| Compound | Symmetry | System | experimental value | Theory | Energy of formation [eV per atom] |
|---|---|---|---|---|---|
| orthorhombic Er1 S2 Sc1 Se1 | Pnma, no. 62 | - | - | DFT (r2SCAN) | -2.21 |
| rhombohedral Bi6 Li1 Na1 Pb1 Sn1 | R3m, no. 160 | - | - | r2SCAN+rVV10 | -0.10 |
| tetragonal V$_2$CH | I4$_1$/amd, no. 141 | - | - | DFT (r2SCAN) | -0.47 |
| monoclinic Se5 Zn4 | C2, no. 5 | - | - | r2SCAN+rVV10 | -0.69 |
| Mo4Al3Ge5 | P3212 | - | - | DFT (r2SCAN) | -0.23 |
| tetragonal Li1 O4 Ti1 W1 | P4$_1$22, no. 91 | - | - | r2SCANh | -2.48 |
| Na4Ba3Ge2N6 | C2/m | - | - | DFT (r2SCAN) | -0.43 |
| orthorhombic O4 Rh1 Sb1 | Cmmm, no. 65 | - | - | DFT (r2SCAN) | -1.27 |
| monoclinic Ac1 Ga1 O6 Sr1 Ti1 | P2$_1$/m, no. 11 | - | - | PBE0 | -3.06 |
| cubic Ga1 Nb1 O6 Sr2 | Fm-3m, no. 225 | - | - | PBE0 | -2.81 |
| rhombohedral In1 O3 Ta1 | R-3, no. 148 | - | - | r2SCANh | -2.43 |
| SiC | P-3m1 | - | SiC (cubic, beta, F-43m): formation enthalpy -65.3 kJ/mol (298.15 K) | DFT (r2SCAN) | -0.20 |
| Ag3CuSi2Te6 | P-1 | - | - | r2SCAN+rVV10 | -0.05 |
| orthorhombic In1 O7 Sb1 Y2 | Imma, no. 74 | - | - | DFT (r2SCAN) | -2.77 |
| tetragonal Pd5 Pt10 Sc1 Zr4 | P4/m, no. 83 | - | - | revTPSS | -1.01 |
| monoclinic Al2 In1 Sb3 | Cc, no. 9 | - | - | r2SCAN+rVV10 | -0.23 |
| tetragonal Be1 Ga1 Ni2 | P4/mmm, no. 123 | - | - | DFT (r2SCAN) | -0.38 |
| cubic N4 Sc2 Te1 | Fd-3m, no. 227 | - | - | DFT (r2SCAN) | -0.73 |
| ScIrSe3 | P21/c | no spin | - | r2SCAN+rVV10 | -1.01 |
| tetragonal Ag1 Au1 In2 S4 | I-42m, no. 121 | - | - | r2SCAN+rVV10 | -0.45 |
| orthorhombic SiAs2 | Pbam | - | formation enthalpy -11.1 kJ/mol, or -0.03835 eV/atom (298 K, direct synthesis drop calorimetry) | DFT (r2SCAN) | -0.11 |
| trigonal As3 Li5 Mg1 Zn1 | P3m1, no. 156 | - | - | DFT (r2SCAN) | -0.77 |
| monoclinic Cd5 Cs2 Se8 Sn1 | Cc, no. 9 | - | - | r2SCAN+rVV10 | -0.88 |
| Ag2Br | Cmcm | - | - | rev-vdW-DF2 | -0.15 |